{"compound": "half-Heusler CrNiSb", "method": "DFT-PBEsol", "total magnetic moment per atom [μ_B/atom]": 1.00}
{"compound": "tetragonal Cd2SSe", "space_group": "P-4m2", "method": "GW (G₀W₀@PBE)", "computed energy band gap [eV]": 1.37}
{"compound": "rhombohedral Al2PAs", "space_group": "R3m", "system": "-0.5% biaxial strain in the (0001) plane", "method": "HSE06@PBE", "computed smallest direct gap [eV]": 2.984}
{"compound": "orthorhombic CoP4", "space_group": "Immm", "method": "DFT-PBE", "ΔHf [eV/atom]": 0.07}
{"compound": "15R-SiC", "space_group": "R3m", "method": "SevenNet-l3i5 (machine-learned potential)", "V/N [A^3/atom]": 10.5, "experiment": "SiC (P3m1): volume = 10.34 Å³/atom (diffraction)"}
{"compound": "cubic ZrTiSrBaO6", "space_group": "F-43m", "method": "MACE-MPA-0 (machine-learned potential)", "lowest zone-centre optic mode frequency (negative when imaginary) [cm⁻¹]": -73.53}
{"compound": "rhombohedral Sn2LaBaO6", "space_group": "R32", "system": "at 6 GPa", "method": "DFT-PBE", "V/N [A^3/atom]": 14.5}
{"compound": "monoclinic ZnAg2O2", "space_group": "P21/c", "system": "-2% biaxial strain in the (100) plane", "method": "DFT-PBE", "remark": "doubtful: the gap is so narrow that the bands may be crossed or inverted", "computed energy band gap [eV]": 0.10}
{"compound": "tetragonal CuRuTaTi", "space_group": "P4mm", "method": "PET-OMat-S (machine-learned potential)", "Voigt–Reuss–Hill shear modulus [GPa]": 70.59, "VRH Young's modulus [GPa]": 188.3, "C11 [GPa]": 288.6, "C12 [GPa]": 135.3, "C13 [GPa]": 154.0, "C33 [GPa]": 238.2}
{"compound": "Hf4S3Te3Se2", "system": "two-dimensional structure, -1% biaxial strain in its plane", "method": "DFT-HSE06", "remark": "doubtful: the step to a band edge, which was taken from another method's bands, may not hold here", "WF [eV]": 4.93}
{"compound": "1T-VTe2", "method": "DFT-r2SCAN", "remark": "doubtful", "V/N [A^3/atom]": 27.7, "experiment": "VTe2 (C2/m): volume = 24.47 Å³/atom (diffraction)"}
{"compound": "Ag5In4Sn", "space_group": "Cm", "system": "+1% biaxial strain in the (010) plane", "method": "DFT-PBEsol", "V/N [A^3/atom]": 21.0}
{"compound": "brunogeierite (GeFe2O4)", "method": "optB86b-vdW", "total magnetic moment per atom [μ_B/atom]": 1.14}
{"compound": "cubic GeTe", "space_group": "Fm-3m", "method": "DFT-HSE06", "computed energy band gap [eV]": 0.29, "experiment": "GeTe (amorphous): optical gap = 0.7 eV (298 K, Tauc gap)"}
{"compound": "tetragonal InBP2", "space_group": "P-4m2", "method": "PET-MAD-S 1.6 (machine-learned potential)", "C44 [GPa]": 72.45}
{"compound": "trigonal Cd2AsBr", "space_group": "P3m1", "method": "SevenNet-0 (machine-learned potential)", "V/N [A^3/atom]": 33.4}
{"compound": "SrC2N2S2", "space_group": "C2/c", "system": "-3% biaxial strain in the (001) plane", "method": "DFT-r2SCAN", "mh* (harmonic average over directions) [m_e]": 1.778, "strain energy [meV per atom]": 7.169, "average in-plane stress (tensile positive) [GPa]": -1.934}
{"compound": "tetragonal IrMnBaAs2", "space_group": "I-4m2", "method": "DFT (LDA)", "remark": "doubtful: it relaxed to a cell whose proportions differ from the given one's by over 8%", "electronic density of states near the Fermi level (within about 0.2 eV) [states/eV per atom]": 0.762, "spin polarisation near the Fermi level [%]": -33.11, "largest atomic spin magnetic moment [μ_B]": 0.708}
{"compound": "cubic InBTeF4", "space_group": "F-43m", "system": "on the lattice of InBSeF4", "method": "DFT-PBE", "remark": "doubtful", "electronic density of states near the Fermi level (within about 0.2 eV) [states/eV per atom]": 0.051}
{"compound": "cubic TiAlBaLaO6", "space_group": "F-43m", "system": "on the lattice of LaPbAlTiO6", "method": "DFT-r2SCAN", "mean nearest-neighbour (NN) spacing [Å]": 2.076, "Ba-site bond length averaged over the 12 nearest neighbours [Å]": 2.730}
{"compound": "tetragonal HfSiO4", "space_group": "P-4m2", "method": "MACE-MPA-0 (machine-learned potential)", "lowest zone-centre optic mode frequency (negative when imaginary) [cm⁻¹]": 99.10}
{"compound": "orthorhombic Hf2N2S", "space_group": "Immm", "method": "DFT-PBEsol", "lowest zone-centre optic mode frequency (negative when imaginary) [cm⁻¹]": 93.79, "average ε∞": 8.030, "mean long-wavelength refractive index": 2.834}
{"compound": "orthorhombic Fe3Mn", "space_group": "Pmm2", "system": "+1.6% biaxial strain in the (010) plane", "method": "MEAM (force field)", "V/N [A^3/atom]": 12.1}
{"compound": "beta-Ge3N4", "space_group": "P63/m", "system": "+0.5% biaxial strain in the (0001) plane", "method": "DFT-PBEsol", "V/N [A^3/atom]": 12.6}